Relaxed structures from a DFT study of interstitial Mn in La2O3 (P-3m1)

They can include metastable forms and reference structures, such as a clean host or a free molecule. Learned potentials proposed many of the starting structures, and made any amorphous part.

A periodic cell (La24MnO36, charge +3, atomic moments summing to 3.8 μB), relaxed in r2SCAN:
61
Lattice="7.8705 0 -6.1266 -3.9353 6.8161 -6.1266 3.9353 6.8161 6.1266" pbc="T T T"
O 2.046 5.673 -8.378
O 4.015 9.073 -8.262
O 6.184 5.78 -7.889
La 4.085 4.631 -7.755
La 1.929 7.97 -7.712
La 5.764 8.004 -7.216
O 0.075 6.954 -6.397
O 3.903 6.782 -6.17
O 5.987 10.248 -6.199
O 7.797 0.165 -6.099
O 5.901 3.342 -6.104
O 1.879 3.528 -6.051
O 8.053 6.886 -5.803
La -2.186 5.601 -5.309
La 2.055 5.723 -4.825
La 0.043 9.07 -4.837
La 3.95 2.323 -4.691
La 5.912 12.53 -4.671
La 5.936 5.677 -4.564
La 3.911 9.139 -4.558
La 7.941 9.058 -4.554
La 7.979 2.114 -4.486
O -0.251 5 -4.131
O 2.012 7.999 -4.08
O 5.923 1.158 -3.977
O 7.921 4.458 -4.048
O -1.762 7.504 -3.968
O 5.874 7.973 -4.022
O 3.903 11.424 -3.99
O 7.975 11.441 -4.023
O 3.892 4.635 -3.929
Mn -0.319 6.599 -3.055
O 3.928 2.327 -2.313
O 1.35 5.89 -2.335
O -0.087 8.516 -2.314
O 0.052 2.464 -2.192
O 5.936 5.712 -2.208
O 3.988 9.135 -2.178
O 9.883 5.672 -2.146
O 7.87 9.136 -2.133
O 1.872 12.449 -2.027
La 2 1.199 -1.659
La -0.091 11.126 -1.667
La 4.03 11.418 -1.598
La 3.958 4.565 -1.543
La 7.87 4.58 -1.526
La 5.94 7.974 -1.511
La 9.891 7.993 -1.471
La 2.078 7.975 -1.424
La 0.038 4.395 -0.963
O 5.786 3.516 -0.116
O 3.816 6.669 -0.137
O 1.859 10.074 -0.072
O 2.078 3.289 -0.043
O 7.856 6.817 -0.029
La 5.869 5.694 1.486
La 2.009 5.788 1.582
La 3.938 9.329 1.583
O 5.827 7.976 2.064
O 3.953 4.415 2.181
O 2.105 8.031 2.261

A periodic cell (La24MnO36, charge +1), relaxed in r2SCAN:
61
Lattice="7.8705 0 -6.1266 -3.9353 6.8161 -6.1266 3.9353 6.8161 6.1266" pbc="T T T"
Mn 3.936 6.816 -9.206
O 2.163 5.793 -8.335
O 5.704 5.791 -8.333
O 3.936 8.857 -8.33
La 3.931 4.488 -7.494
La 1.917 7.978 -7.491
La 5.954 7.977 -7.491
O 5.896 3.408 -6.137
O 0 6.816 -6.143
O 5.899 10.221 -6.144
O 3.933 6.809 -5.874
La 7.873 2.327 -4.798
La -1.919 5.65 -4.796
La 5.853 12.469 -4.796
La 4.033 2.203 -4.587
La 2.005 5.677 -4.575
La 5.883 5.706 -4.578
La -0.105 9.042 -4.586
La 3.914 9.052 -4.575
La 7.881 9.196 -4.589
O 6.105 1.021 -3.955
O 7.865 4.508 -3.964
O -0.026 4.568 -3.959
O -2.164 7.838 -3.954
O 3.971 11.366 -3.961
O 7.87 11.584 -3.96
O 3.946 4.487 -3.936
O 1.911 7.965 -3.941
O 5.946 7.985 -3.945
O 3.962 2.242 -2.206
O -0.017 2.331 -2.217
O 9.797 5.637 -2.222
O 5.922 5.67 -2.15
O -0.036 9.082 -2.202
O 3.938 9.101 -2.151
O 7.883 9.125 -2.208
O 2.025 12.483 -2.221
O 1.953 5.669 -2.144
La 1.932 1.139 -1.588
La 7.859 4.423 -1.582
La -0.094 4.612 -1.58
La 9.856 7.917 -1.588
La 0.021 11.392 -1.586
La 4.04 11.402 -1.577
La 3.931 4.526 -1.499
La 1.959 7.966 -1.5
La 5.921 7.951 -1.502
O 5.954 3.4 -0.054
O -0.027 6.77 -0.056
O 5.878 10.27 -0.054
O 2.003 3.358 0.018
O 3.945 6.818 -0.022
O 7.9 6.871 0.022
O 1.921 10.222 0.013
La 1.954 5.676 1.46
La 5.916 5.666 1.461
La 3.945 9.103 1.462
O 3.941 4.528 2.114
O 1.954 7.955 2.11
O 5.916 7.963 2.114
O 3.936 6.821 5.843

A periodic cell (La24MnO36, charge +1, atomic moments summing to 1.9 μB), relaxed in r2SCAN with forces of up to 0.15 eV/Å left:
61
Lattice="7.8705 0 -6.1266 -3.9353 6.8161 -6.1266 3.9353 6.8161 6.1266" pbc="T T T"
Mn 3.936 6.818 -9.191
O 2.252 5.79 -8.36
O 5.614 5.792 -8.346
O 3.917 9.133 -8.235
La 3.922 4.379 -7.531
La 1.956 8.017 -7.492
La 5.907 8.039 -7.508
O 7.809 6.803 -6.196
O 5.904 3.412 -6.128
O 0.002 6.819 -6.128
O 5.903 10.226 -6.129
O 3.899 6.866 -5.923
La -1.954 5.62 -4.766
La 7.886 2.442 -4.725
La 5.899 12.413 -4.749
La 4.046 2.172 -4.556
La 1.989 5.69 -4.573
La 5.842 5.717 -4.581
La -0.093 9.062 -4.566
La 3.903 9.068 -4.578
La 7.88 9.086 -4.591
O 3.921 4.474 -3.963
O 7.857 4.626 -3.965
O 7.889 11.32 -4.023
O 6.194 1.028 -3.913
O -0.032 4.582 -3.937
O -2.251 7.847 -3.896
O 1.909 7.964 -3.928
O 5.902 7.97 -3.935
O 3.974 11.368 -3.943
O 3.969 2.235 -2.195
O 0.012 2.345 -2.167
O 9.841 5.663 -2.195
O 7.886 9.011 -2.166
O -0.038 9.085 -2.185
O 3.932 9.1 -2.162
O 2.03 12.491 -2.203
O 1.942 5.669 -2.135
O 5.867 5.681 -2.145
La 1.948 1.131 -1.559
La -0.108 4.648 -1.576
La 0.036 11.384 -1.551
La 4.031 11.389 -1.563
La 3.916 4.522 -1.504
La 7.86 4.551 -1.539
La 5.88 7.942 -1.492
La 9.898 7.918 -1.548
La 1.958 7.972 -1.501
O 5.866 10.262 -0.068
O 5.845 3.408 0.025
O 3.937 6.818 -0.002
O 2.025 10.226 -0.03
O 2.007 3.371 0.064
O 7.931 6.831 0.065
La 1.995 5.69 1.487
La 5.914 5.665 1.497
La 3.954 9.112 1.499
O 2.003 7.952 2.141
O 5.929 7.97 2.131
O 3.944 4.534 2.159
O 3.975 6.772 5.92

A periodic cell (La24MnO36, charge +1, atomic moments summing to 3.9 μB), relaxed in r2SCAN with forces of up to 0.17 eV/Å left:
61
Lattice="7.8705 0 -6.1266 -3.9353 6.8161 -6.1266 3.9353 6.8161 6.1266" pbc="T T T"
Mn 3.937 6.817 -9.193
O 2.077 5.709 -8.299
O 5.743 5.775 -8.269
O 3.952 9.001 -8.304
La 3.91 4.414 -7.499
La 1.92 7.978 -7.505
La 6.006 8.047 -7.502
O 5.905 3.413 -6.127
O 0.003 6.818 -6.127
O 5.902 10.226 -6.128
O 3.911 6.828 -5.955
La 7.896 2.409 -4.754
La -1.917 5.656 -4.752
La 5.799 12.405 -4.755
La 4.009 2.203 -4.57
La 1.991 5.688 -4.577
La 5.858 5.719 -4.593
La 3.908 9.042 -4.589
La -0.06 9.082 -4.588
La 7.903 9.149 -4.564
O 6.064 1.044 -3.988
O 3.935 4.495 -3.964
O 7.852 4.582 -3.978
O -2.077 7.924 -3.96
O 5.932 7.981 -3.951
O 3.929 11.334 -3.957
O 7.855 11.452 -3.953
O -0.013 4.563 -3.94
O 1.927 7.956 -3.936
O 0 2.323 -2.164
O 3.951 2.252 -2.191
O 5.886 5.676 -2.166
O 9.813 5.654 -2.181
O 0.005 9.117 -2.174
O 3.944 9.079 -2.163
O 7.893 9.059 -2.153
O 2.011 12.499 -2.193
O 1.954 5.68 -2.144
La 1.947 1.133 -1.553
La 7.838 4.488 -1.567
La -0.071 4.618 -1.563
La 3.921 4.534 -1.51
La 5.895 7.94 -1.506
La 9.882 7.917 -1.534
La 1.974 7.966 -1.497
La 0.03 11.409 -1.542
La 3.995 11.369 -1.544
O 1.976 3.412 0.04
O 5.878 3.403 -0.026
O 3.939 6.819 -0.003
O 7.889 6.766 0.043
O -0.02 6.868 -0.048
O 1.994 10.229 0.02
O 5.894 10.223 -0.045
La 1.982 5.698 1.498
La 5.898 5.67 1.492
La 3.951 9.098 1.507
O 5.918 7.957 2.142
O 3.929 4.555 2.158
O 1.984 7.96 2.164
O 3.962 6.808 5.954

A periodic cell (La24MnO36, charge -1, atomic moments summing to 2.2 μB), relaxed in r2SCAN:
61
Lattice="7.8705 0 -6.1266 -3.9353 6.8161 -6.1266 3.9353 6.8161 6.1266" pbc="T T T"
O 1.989 5.637 -8.296
O 3.956 9.026 -8.278
O 5.893 5.588 -8.244
La 5.984 7.908 -7.757
La 3.917 4.502 -7.615
La 1.967 7.866 -7.547
O 0.054 6.403 -6.25
O 5.865 3.315 -6.082
O 3.945 6.74 -6.138
O 5.872 10.255 -6.086
O 7.769 13.582 -6.098
La 5.874 5.68 -4.666
La 3.935 9.067 -4.679
La 7.843 9.09 -4.664
La 0.002 9.7 -4.715
La 3.978 2.241 -4.555
La 7.85 2.223 -4.599
La -1.917 5.479 -4.573
La 1.944 5.522 -4.601
Mn -0.018 7.526 -4.643
La 5.915 12.473 -4.594
O -1.956 7.882 -4.071
O 1.917 7.912 -4.101
O 7.82 4.501 -3.977
O 5.894 7.939 -4.018
O 5.907 1.111 -3.866
O 0.028 4.288 -3.885
O 3.978 4.512 -3.925
O 3.946 11.336 -3.95
O 7.855 11.316 -3.931
O 3.888 9.006 -2.284
O 2.007 5.656 -2.168
O 5.935 5.709 -2.234
O 7.847 9.073 -2.195
O -0.031 9.279 -2.175
O 9.716 5.707 -2.137
O 1.996 12.513 -2.111
O 0.035 2.179 -2.039
O 3.982 2.294 -2.031
La 1.876 7.964 -1.654
La 0.045 4.493 -1.511
La 7.838 4.497 -1.51
La 3.984 4.626 -1.525
La 5.876 7.958 -1.541
La 9.808 7.968 -1.474
La 3.924 11.275 -1.526
La -0.038 11.499 -1.467
La 2.033 1.119 -1.375
O 4.033 6.891 -0.065
O 1.929 3.585 0.034
O 5.976 3.6 0.011
O 0.012 6.87 -0.039
O 5.896 10.123 -0.005
O 1.976 10.172 0.016
O 7.843 6.88 0.097
La 1.832 5.764 1.514
La 6.006 5.79 1.547
La 3.956 8.949 1.53
O 1.934 7.979 2.205
O 3.899 5.002 2.263
O 5.97 7.989 2.308

A periodic cell (La24MnO36, charge -1, atomic moments summing to 3.5 μB), relaxed in r2SCAN with forces of up to 0.21 eV/Å left:
61
Lattice="7.8705 0 -6.1266 -3.9353 6.8161 -6.1266 3.9353 6.8161 6.1266" pbc="T T T"
Mn 4.212 6.859 -9.192
O 3.962 8.876 -8.352
O 1.932 5.69 -8.267
O 5.87 5.842 -8.261
La 3.982 4.493 -7.578
La 1.895 7.961 -7.606
La 6.05 8.037 -7.435
O 5.898 3.435 -6.143
O 0.049 6.829 -6.111
O 5.909 10.31 -6.141
O 3.926 6.82 -5.971
La 7.84 2.311 -4.751
La -1.821 5.575 -4.699
La 5.806 12.521 -4.68
La 3.893 2.267 -4.619
La 2.034 5.72 -4.623
La 5.898 5.703 -4.61
La -0.069 9.054 -4.59
La 3.921 9.06 -4.599
La 7.96 9.236 -4.534
O 5.842 1.152 -3.992
O 0.142 4.55 -3.974
O -2.026 7.894 -4.006
O 5.943 7.984 -4.008
O 3.957 4.529 -3.949
O 7.841 4.512 -3.95
O 1.946 7.984 -3.936
O 3.906 11.335 -3.942
O 7.836 11.665 -3.907
O 0.056 2.259 -2.153
O 3.893 2.275 -2.17
O 1.988 5.69 -2.165
O 5.901 5.662 -2.188
O 9.777 5.66 -2.204
O 0.022 9.133 -2.171
O 3.938 9.063 -2.174
O 7.795 9.065 -2.161
O 1.989 12.474 -2.133
La -0.075 4.563 -1.577
La 9.843 7.976 -1.566
La 1.945 1.113 -1.494
La 3.919 4.54 -1.503
La 7.846 4.462 -1.549
La 1.967 7.946 -1.486
La 5.894 7.924 -1.499
La 3.98 11.333 -1.512
La -0.033 11.424 -1.523
O 5.946 3.397 -0.063
O 1.977 3.4 0.027
O 0.057 6.797 -0.026
O 3.938 6.79 -0.017
O 7.794 6.78 0.009
O 1.959 10.189 0.027
O 5.911 10.177 -0.012
La 1.933 5.653 1.476
La 5.889 5.667 1.509
La 3.907 9.091 1.549
O 1.954 7.878 2.145
O 3.928 4.542 2.157
O 5.886 7.915 2.188
O 3.84 6.846 5.961

A periodic cell (La24MnO36, charge -3), relaxed in r2SCAN with forces of up to 0.22 eV/Å left:
61
Lattice="7.8705 0 -6.1266 -3.9353 6.8161 -6.1266 3.9353 6.8161 6.1266" pbc="T T T"
O 5.9 5.513 -8.318
O 2.01 5.627 -8.304
O 3.96 9.007 -8.278
La 6.034 7.85 -7.93
La 3.935 4.483 -7.694
La 1.997 7.83 -7.495
O 0.133 6.378 -6.162
O 3.955 6.59 -6.197
O 5.806 3.28 -6.091
O 5.57 10.566 -6.041
La 0.015 9.63 -4.919
La 5.884 5.694 -4.752
La 7.904 9.084 -4.81
La 3.984 9.173 -4.719
La 3.944 2.243 -4.555
La 7.766 2.224 -4.609
La -1.785 5.48 -4.63
La 1.983 5.578 -4.637
La 5.861 12.498 -4.592
Mn -0.038 7.611 -4.451
O 2.02 7.922 -4.279
O -2.109 7.819 -4.217
O 5.924 7.988 -4.156
O 7.868 11.316 -4.085
O 7.804 4.464 -3.985
O 0.159 4.292 -3.888
O 3.99 4.478 -3.91
O 5.844 1.138 -3.797
O 3.884 11.385 -3.845
O 5.929 5.763 -2.33
O 3.9 9 -2.324
O 7.84 9.066 -2.263
O 2.092 5.73 -2.166
O 9.672 5.741 -2.222
O 0.012 2.178 -2.071
O 1.937 12.517 -1.969
O 3.985 2.287 -1.851
La 1.779 8.009 -1.844
La 5.888 7.969 -1.588
La 0.098 4.529 -1.549
La 7.813 4.516 -1.535
La 4.033 4.663 -1.543
La 9.787 7.985 -1.525
La 3.93 11.272 -1.47
La -0.14 11.567 -1.423
La 1.992 1.139 -1.294
O -0.097 9.268 -1.098
O 11.511 6.817 -0.056
O 1.837 3.576 -0.005
O 6.049 3.688 -0.011
O 0 6.579 0.001
O 4.24 6.797 0.02
O 5.942 10.065 -0.035
O 7.808 6.921 0.095
O 2.311 10.191 0.112
La 1.829 5.705 1.484
La 3.97 8.951 1.502
La 5.949 5.789 1.614
O 1.939 7.946 2.114
O 3.891 4.869 2.361
O 5.999 7.981 2.399

A periodic cell (La24MnO36, charge -3, atomic moments summing to 3 μB), relaxed in r2SCAN with forces of up to 0.22 eV/Å left:
61
Lattice="7.8705 0 -6.1266 -3.9353 6.8161 -6.1266 3.9353 6.8161 6.1266" pbc="T T T"
O 5.878 5.541 -8.37
O 1.999 5.626 -8.302
O 3.921 8.939 -8.248
La 6.045 7.896 -7.885
La 3.929 4.472 -7.683
La 1.981 7.81 -7.522
O 0.084 6.412 -6.196
O 3.952 6.541 -6.17
O 5.827 3.315 -6.1
O 7.802 6.548 -6.099
O 5.577 10.469 -6.041
La 7.843 9.041 -4.774
La -1.936 5.413 -4.663
La 5.866 5.681 -4.708
La 3.911 9.183 -4.679
La 0.016 9.722 -4.683
La 7.855 2.241 -4.582
La 2.065 5.48 -4.635
La 5.894 12.491 -4.64
La 3.994 2.229 -4.55
Mn -0.021 7.498 -4.512
O -1.992 7.765 -4.314
O 1.942 7.832 -4.321
O 5.878 7.969 -4.107
O 7.833 11.264 -4.053
O 7.738 4.457 -3.953
O 0.107 4.387 -3.915
O 4.009 4.454 -3.864
O 3.94 11.429 -3.895
O 5.898 1.124 -3.841
O 3.941 9.016 -2.323
O 2.075 5.689 -2.189
O 5.93 5.737 -2.239
O 9.674 5.774 -2.19
O 7.859 9.051 -2.219
O 0.027 2.236 -2.077
O 1.952 12.6 -2.04
O 3.997 2.274 -1.884
La 1.859 8.035 -1.757
La 0.063 4.577 -1.555
La 5.893 7.966 -1.574
La -0.1 11.463 -1.568
La 7.855 4.467 -1.542
La 4.019 4.659 -1.48
La 9.824 7.988 -1.511
La 3.878 11.286 -1.536
La 1.989 1.165 -1.33
O -0.054 9.178 -1.011
O 11.604 6.763 -0.055
O 4.104 6.954 -0.11
O 5.969 10.121 0.011
O 1.904 3.576 0.054
O 5.979 3.671 0.069
O 7.853 6.927 0.111
O 2.295 10.219 0.088
La 1.762 5.71 1.515
La 3.964 8.98 1.504
La 6.015 5.818 1.584
O 3.9 5.076 2.135
O 1.94 7.978 2.125
O 5.991 8.032 2.352

A periodic cell (La24MnO36, charge +5, atomic moments summing to 3.8 μB), relaxed in r2SCAN with forces of up to 0.14 eV/Å left:
61
Lattice="7.8705 0 -6.1266 -3.9353 6.8161 -6.1266 3.9353 6.8161 6.1266" pbc="T T T"
Mn 3.945 6.79 -9.198
O 2.472 5.94 -8.241
O 5.392 5.95 -8.235
O 3.963 8.478 -8.226
La 1.831 8.027 -7.262
La 3.917 4.397 -7.165
La 6.035 8 -7.172
O 7.814 6.671 -6.187
O 2.069 10.203 -6.195
O 5.907 3.403 -6.141
O 0.015 6.822 -6.13
O 5.899 10.23 -6.134
O 3.934 6.807 -5.76
La 7.862 2.409 -5.056
La -1.845 5.588 -5.09
La 5.755 12.44 -5.056
La 4.053 2.144 -4.516
La 1.968 5.669 -4.505
La 5.908 5.697 -4.489
La -0.183 9.012 -4.508
La 3.885 9.067 -4.505
La 7.889 9.29 -4.495
O -2.479 7.637 -4.055
O 7.863 11.935 -4.067
O 6.371 0.861 -4.007
O 3.94 4.444 -3.975
O -0.116 4.603 -3.965
O 5.972 8.011 -3.963
O 4.021 11.411 -3.956
O 7.855 4.411 -3.935
O 1.866 7.981 -3.932
O 4.006 2.211 -2.205
O -0.034 2.358 -2.208
O 9.755 5.613 -2.192
O -0.123 9.019 -2.182
O 7.855 9.217 -2.179
O 2.049 12.459 -2.164
O 1.921 5.64 -2.13
O 5.932 5.656 -2.118
O 3.915 9.123 -2.127
La 1.925 1.156 -1.642
La 7.831 4.361 -1.621
La -0.164 4.659 -1.642
La 9.814 7.925 -1.649
La 0.009 11.356 -1.638
La 4.106 11.406 -1.64
La 3.911 4.529 -1.478
La 5.902 7.948 -1.477
La 1.948 7.95 -1.473
O 5.813 10.3 -0.058
O 2.025 3.301 0.045
O 3.918 6.802 -0.006
O 7.897 6.911 0.034
O 1.85 10.201 0.042
La 1.941 5.67 1.462
La 5.89 5.664 1.468
La 3.921 9.089 1.453
O 3.936 4.487 2.114
O 1.896 7.961 2.101
O 5.92 7.969 2.108
O 3.889 6.831 5.744

A periodic cell (La24MnO36, charge -2, atomic moments summing to 1.3 μB), relaxed in r2SCAN with forces of up to 0.11 eV/Å left:
61
Lattice="7.8705 0 -6.1266 -3.9353 6.8161 -6.1266 3.9353 6.8161 6.1266" pbc="T T T"
O 5.895 5.525 -8.277
O 1.988 5.626 -8.306
O 3.962 9.006 -8.268
La 6.03 7.849 -7.838
La 3.912 4.494 -7.654
La 1.957 7.849 -7.508
O 0.12 6.359 -6.217
O 3.965 6.658 -6.165
O 5.831 3.291 -6.086
O 5.753 10.367 -6.022
La 5.865 5.67 -4.693
La 3.957 9.104 -4.708
La 7.854 9.107 -4.748
La 7.808 2.201 -4.6
La -1.839 5.451 -4.593
La 1.96 5.516 -4.613
Mn -0.022 7.54 -4.618
La 5.88 12.48 -4.592
La 3.967 2.237 -4.549
La -0.01 9.652 -4.535
O -1.988 7.853 -4.167
O 1.954 7.89 -4.208
O 5.913 7.947 -4.084
O 7.819 4.481 -3.997
O 7.86 11.323 -4.009
O 0.089 4.276 -3.87
O 3.994 4.494 -3.915
O 3.904 11.353 -3.913
O 5.887 1.113 -3.834
O 5.941 5.711 -2.259
O 3.883 8.986 -2.318
O 7.83 9.077 -2.265
O 2.063 5.648 -2.161
O 9.671 5.738 -2.16
O 3.993 2.277 -2.055
O 0.033 2.189 -2.03
O 1.987 12.552 -2.035
O -0.054 9.389 -1.841
La 1.822 7.941 -1.748
La 5.874 7.952 -1.577
La 0.079 4.519 -1.521
La 7.832 4.49 -1.519
La 4.013 4.592 -1.488
La 9.789 7.998 -1.499
La 3.914 11.26 -1.512
La -0.073 11.617 -1.423
La 2.046 1.17 -1.331
O 0.015 6.79 -0.061
O 1.978 3.588 0.036
O 5.952 3.629 0.023
O 11.598 6.835 0.016
O 4.108 6.863 -0.035
O 5.904 10.098 -0.036
O 7.817 6.899 0.094
O 2.113 10.184 0.088
La 1.831 5.751 1.498
La 3.952 8.944 1.507
La 5.977 5.805 1.568
O 1.917 7.978 2.162
O 3.89 5.034 2.316
O 5.966 7.997 2.337

A periodic cell (La24MnO36, charge -2, atomic moments summing to 2.7 μB), relaxed in r2SCAN:
61
Lattice="7.8705 0 -6.1266 -3.9353 6.8161 -6.1266 3.9353 6.8161 6.1266" pbc="T T T"
O 2.006 5.635 -8.298
O 5.893 5.557 -8.276
O 3.935 9.021 -8.274
La 5.924 7.871 -7.727
La 3.911 4.489 -7.628
La 1.953 7.858 -7.523
O 0.1 6.401 -6.252
O 3.964 6.698 -6.173
O 5.857 3.308 -6.08
O 7.833 6.83 -6.143
O 5.827 10.259 -6.061
La 5.868 5.678 -4.656
La 7.819 9.075 -4.679
La 3.976 2.237 -4.551
La 7.843 2.22 -4.588
La -1.915 5.467 -4.603
La 1.943 5.509 -4.612
Mn -0.069 7.519 -4.649
La 3.902 9.124 -4.64
La 0.069 9.708 -4.648
La 5.943 12.486 -4.613
O 1.922 7.851 -4.152
O -1.974 7.874 -4.062
O 7.819 4.492 -3.971
O 5.888 7.932 -4.023
O 7.867 11.299 -3.957
O 5.909 1.117 -3.858
O 0.03 4.279 -3.902
O 3.972 4.508 -3.915
O 4.02 11.397 -3.948
O 3.957 8.979 -2.261
O 1.995 5.681 -2.177
O 5.941 5.699 -2.227
O 7.855 9.059 -2.219
O 9.721 5.705 -2.132
O -0.143 9.226 -2.102
O 2.001 12.615 -2.057
O 0.032 2.201 -2.042
O 3.987 2.307 -2.041
La 1.874 8.04 -1.7
La 3.888 11.271 -1.555
La 0.046 4.516 -1.523
La 7.851 4.491 -1.498
La 3.973 4.642 -1.511
La 5.9 7.939 -1.523
La 9.815 7.959 -1.485
La 0.008 11.483 -1.501
La 2.033 1.172 -1.36
O 4.035 6.885 -0.069
O 1.962 3.626 0.026
O 5.989 3.599 0.001
O 11.707 6.79 0.027
O 5.929 10.108 0.003
O 1.996 10.158 -0.009
O 7.865 6.887 0.081
La 1.82 5.762 1.495
La 3.96 8.931 1.515
La 6.006 5.749 1.597
O 1.928 7.982 2.186
O 3.865 5.06 2.272
O 5.967 7.994 2.307

A periodic cell (La24MnO36, atomic moments summing to 3 μB), relaxed in r2SCAN with forces of up to 0.15 eV/Å left:
61
Lattice="7.8705 0 -6.1266 -3.9353 6.8161 -6.1266 3.9353 6.8161 6.1266" pbc="T T T"
Mn 3.939 6.818 -9.209
O 2.033 5.707 -8.315
O 5.805 5.748 -8.317
O 3.937 8.978 -8.302
La 3.933 4.463 -7.554
La 1.89 7.978 -7.561
La 5.991 8.006 -7.56
O 5.905 3.409 -6.144
O 0.001 6.816 -6.144
O 5.905 10.223 -6.145
O 3.923 6.797 -5.985
La 7.874 2.354 -4.735
La -1.886 5.648 -4.729
La 5.814 12.439 -4.728
La 3.988 2.213 -4.608
La 2.003 5.683 -4.613
La 5.88 5.696 -4.609
La 3.928 9.047 -4.615
La -0.061 9.079 -4.605
La 7.894 9.16 -4.601
O 6.003 1.064 -3.972
O 0.024 4.544 -3.964
O 3.942 4.505 -3.972
O 7.861 4.561 -3.963
O -2.038 7.918 -3.974
O 1.94 7.962 -3.972
O 5.935 7.966 -3.985
O 3.91 11.328 -3.976
O 7.869 11.468 -3.985
O -0.007 2.308 -2.191
O 3.916 2.266 -2.201
O 1.97 5.689 -2.185
O 5.896 5.671 -2.18
O 9.81 5.661 -2.179
O 0.024 9.115 -2.188
O 3.95 9.075 -2.189
O 7.882 9.072 -2.198
O 1.997 12.488 -2.192
La 7.849 4.468 -1.559
La -0.05 4.602 -1.558
La 9.86 7.933 -1.552
La 3.992 11.365 -1.558
La 1.936 1.132 -1.55
La 3.921 4.536 -1.523
La 5.915 7.938 -1.529
La 1.983 7.96 -1.521
La 0.01 11.398 -1.55
O 0.025 6.808 -0.057
O 1.977 3.43 0.002
O 5.885 3.412 -0.047
O 3.938 6.815 -0.018
O 7.844 6.821 0.019
O 1.984 10.214 0.01
O 5.895 10.198 -0.04
La 1.959 5.691 1.49
La 5.89 5.67 1.485
La 3.951 9.091 1.486
O 5.904 7.943 2.148
O 1.975 7.957 2.145
O 3.923 4.552 2.151
O 3.949 6.831 5.949

A periodic cell (La24MnO36, charge +2, atomic moments summing to 4.7 μB), relaxed in r2SCAN with forces of up to 0.17 eV/Å left:
61
Lattice="7.8705 0 -6.1266 -3.9353 6.8161 -6.1266 3.9353 6.8161 6.1266" pbc="T T T"
O 2.029 5.666 -8.324
O 6.1 5.79 -8.279
O 3.936 9.076 -8.317
La 4.054 4.577 -7.728
La 1.921 7.95 -7.707
La 5.784 8.027 -7.447
O 0.004 6.809 -6.372
O 5.92 3.414 -6.191
O 5.891 10.214 -6.193
O 1.982 3.43 -6.099
O 3.938 6.82 -6.148
O 7.88 13.598 -6.111
O 7.857 6.839 -5.92
La 2.088 5.616 -4.859
La -2.081 5.612 -4.845
La -0.006 9.235 -4.843
La 5.901 12.49 -4.652
La 7.947 2.191 -4.564
La 3.953 2.279 -4.647
La 5.946 5.699 -4.584
La 3.816 9.069 -4.568
La 7.848 9.05 -4.583
O 5.916 1.136 -3.999
O 7.877 4.487 -3.973
O 3.929 4.574 -3.973
O 0.012 4.759 -4.01
O -1.785 7.845 -4.018
O 1.772 7.85 -4.022
O 5.838 7.981 -3.965
O 3.928 11.361 -4.002
O 7.895 11.357 -3.972
Mn 0.014 6.816 -3.073
O 0.02 2.285 -2.184
O 3.928 2.344 -2.194
O 5.887 5.692 -2.166
O 9.83 5.675 -2.175
O -0.006 8.885 -2.16
O 3.91 9.107 -2.195
O 7.875 9.102 -2.166
O 1.921 12.462 -2.204
O 1.772 5.809 -2.142
La 2.004 1.101 -1.581
La 3.855 4.639 -1.601
La -0.041 11.266 -1.598
La 3.951 11.414 -1.586
La 7.85 4.554 -1.517
La 9.838 7.943 -1.518
La 5.902 7.973 -1.514
La 0.001 4.406 -1.315
La 2.086 8.041 -1.311
O 3.926 6.863 -0.057
O 1.966 3.414 -0.021
O 5.881 3.418 0.026
O 7.869 6.823 -0.022
O 1.967 10.232 -0.021
La 1.928 5.73 1.541
La 5.898 5.702 1.476
La 3.977 9.198 1.559
O 3.91 4.544 2.145
O 5.909 7.972 2.133
O 2.011 8.002 2.16

A periodic cell (La24MnO36, charge +4, atomic moments summing to 2.9 μB), relaxed in r2SCAN:
61
Lattice="7.8705 0 -6.1266 -3.9353 6.8161 -6.1266 3.9353 6.8161 6.1266" pbc="T T T"
O 2.059 5.671 -8.4
O 4.058 9.04 -8.227
O 6.333 5.876 -8.095
La 4.11 4.643 -7.787
La 1.924 7.966 -7.742
La 5.789 8.041 -7.098
O 0.079 6.927 -6.476
O 5.825 3.508 -6.191
O 3.983 6.684 -6.183
O 5.989 10.276 -6.197
O 7.823 0.17 -6.109
O 1.854 3.519 -6.054
O 7.995 6.862 -5.761
La -2.173 5.59 -5.343
La 2.087 5.683 -4.873
La 0.045 9.097 -4.887
La 3.94 2.324 -4.689
La 5.913 12.534 -4.687
La 5.935 5.667 -4.516
La 3.85 9.124 -4.528
La 7.932 9.071 -4.526
La 8.048 2.083 -4.441
O -0.216 5.078 -4.136
O 1.909 7.912 -4.079
O 5.945 1.195 -4.013
O 7.927 4.418 -4.032
O -1.668 7.498 -4.041
O 5.836 7.997 -4.034
O 3.903 11.404 -4.012
O 7.999 11.453 -4.035
O 3.877 4.633 -3.889
Mn -0.309 6.602 -3.047
O 3.931 2.324 -2.311
O 1.284 5.894 -2.292
O -0.12 8.428 -2.281
O 0.039 2.481 -2.182
O 5.938 5.713 -2.163
O 3.94 9.119 -2.189
O 9.879 5.689 -2.128
O 7.85 9.148 -2.127
O 1.867 12.44 -2.057
La 1.997 1.186 -1.664
La -0.091 11.147 -1.672
La 4.032 11.428 -1.622
La 3.956 4.564 -1.534
La 7.88 4.567 -1.501
La 5.921 7.988 -1.502
La 9.88 8.007 -1.456
La 2.065 7.966 -1.373
La 0.065 4.374 -0.903
O 5.795 3.477 -0.098
O 3.786 6.669 -0.123
O 1.855 10.064 -0.06
O 2.066 3.271 -0.038
O 7.861 6.838 -0.007
La 5.866 5.698 1.482
La 1.998 5.795 1.611
La 3.933 9.325 1.598
O 5.818 7.981 2.06
O 3.94 4.412 2.181
O 2.092 8.039 2.278
